Calculated properties

NaZnHCl2 (Pmmm, No. 47) by PBEsol → a 3.407 angstrom, lattice parameter b 3.528 angstrom, c 6.974 angstrom, mass density 3.175 g/cm3, mean distance to the closest neighbouring atom 2.293 angstrom
AlB$_5$N$_6$ (P-6m2, no. 187) by PBE+D3(BJ) → average volume per atom 10.2 Å^3/atom
Hf$_3$SnO$_8$ (P-43m, no. 215) by HSE06@PBE → calculated energy band gap 5.50 eV
MnCl$_2$ (C2/m, no. 12), biaxial ε$_∥$ = +2.4%, (001) plane by rev-vdW-DF2 → average volume per atom 22.9 Å^3/atom
B4 ZnO by PBE+D3 → incompressibility 155 GPa; vs experimental value: bulk modulus 143 GPa
CSi$_2$ (Imm2, no. 44) by GFN1-xTB (tight binding) → average volume per atom 14.3 Å^3/atom
Pb$_2$SnTiO$_6$ (P4mm, no. 99) by PW91 (remark: doubtful: it includes the strain energy of another functional's geometry) → energy relative to the P4/mmm phase -29.75 meV/atom
MnZn3 (Pm-3m) by PW91 (remark: not the ground state) → calculated energy band gap 0.00 eV
Ge2SSe, sheet, +1% biaxial strain in its plane by PBE (remark: doubtful: it relaxed to a cell whose proportions differ from the given one's by over 8%) → lowest zone-center optical phonon frequency (negative if imaginary) 74.51 cm⁻¹
antifluorite K$_2$Te by LDA → average volume per atom 41.7 Å^3/atom; vs experimental value: volume 45.15 Å³/atom (diffraction)
SnSi$_5$C$_6$ (P3m1, no. 156), (10-10)-plane biaxial strain: +1.5%, cell clamped out of plane by r2SCAN → mean distance to the closest neighbouring atom 1.919 angstrom, shortest bond length from Si to its first coordination sphere 1.861 angstrom, longest center-to-vertex distance in the Si coordination polyhedron 1.949 angstrom
LiRuIn2 (Fm-3m), +4.5% biaxial strain in the (110) plane, other dimensions held by PBEsol (remark: without LO-TO splitting) → highest phonon wavenumber at q = 0 (without LO–TO splitting) 332 cm⁻¹
Li$_3$WF$_6$ (Fm-3m, no. 225) by PBEsol → a 7.883 angstrom, mass density 4.320 g/cm3, mean distance to the closest neighbouring atom 2.102 angstrom
Ge$_2$BiSbS$_5$ (R3m, no. 160) by rev-vdW-DF2 → average volume per atom 23.5 Å^3/atom
ordered YSc$_{0.5}$In$_{0.5}$N$_2$ (R3m, no. 160), 8 GPa by PBEsol → hole effective mass (harmonic mean over directions) 0.414 m_0
K2SnF6 (P-3m1) by LDA (remark: doubtful: it includes the strain energy of another functional's geometry) → E$_{form}$ -2.87 eV atom⁻¹